First-principles data

As measured, MnGeO3 (R-3) has an ordered moment of 4.6 μB (for Mn, 4.2 K, time-of-flight neutron powder diffraction). AM05 gives ilmenite-type MnGeO3 [R-3] a harmonic average of the effective mass of holes over crystal directions of 2.341 m0 and a largest single-site spin moment (m_max) of 4.362 Bohr magnetons.
vdW-DF-cx gives Hf2ZrSiO8 [I-4m2] (ε_biax = -1.5% in the (001) plane) a harmonic average of the effective mass of holes over crystal directions of 2.629 m0.
PBE gives GaBP2 [P-6m2] a harmonic average of the effective mass of holes over crystal directions of 0.660 m0.
PBEsol gives ZrGe2SiO8 [P3m1] (remark: doubtful) a harmonic average of the effective mass of holes over crystal directions of 2.055 m0.
LDA predicts that CsCuCl2 [Cmcm] (remark: doubtful) has a harmonic average of the effective mass of holes over crystal directions of 2.192 m0.
PBE predicts that Ga4AlP5 [Cm] (ε_biax = +2% in the (001) plane) has a harmonic average of the effective mass of holes over crystal directions of 0.218 m0, an energy relative to the unstrained structure of 7.440 meV atom⁻¹ and a half-trace of the in-plane stress tensor (compression negative) of 2.876 GPa.
PBE predicts that CaCdMo2O8 [I-4] (remark: doubtful) has a harmonic average of the effective mass of holes over crystal directions of 2.226 m0.
GFN1-xTB (tight binding) predicts that W4S7Se [P3m1] (remark: doubtful: it relaxed to a cell whose proportions differ from the given one's by over 8%) has a harmonic average of the effective mass of holes over crystal directions of 0.754 m0.
SCAN gives ScNbO4 [P-4m2] a harmonic average of the effective mass of holes over crystal directions of 1.290 m0.
Measurements on unstrained SiC (3C, F-43m) find a hole mass of 0.45 m_e. SCAN gives beta-SiC (-1.5% strain applied along the [001] axis) a harmonic average of the effective mass of holes over crystal directions of 0.475 m0, an energy relative to the unstrained structure of 2.571 meV atom⁻¹ and a uniaxial normal stress (compression negative) of -5.122 GPa.
PBEsol predicts that ilmenite CdSnO3 (ε_biax = -1.5% in the (0001) plane) (remark: doubtful) has a harmonic average of the effective mass of holes over crystal directions of 2.340 m0.
LDA gives W4S3Se5 [P3m1] (ε_biax = +1% in the (0001) plane) a harmonic average of the effective mass of holes over crystal directions of 0.759 m0.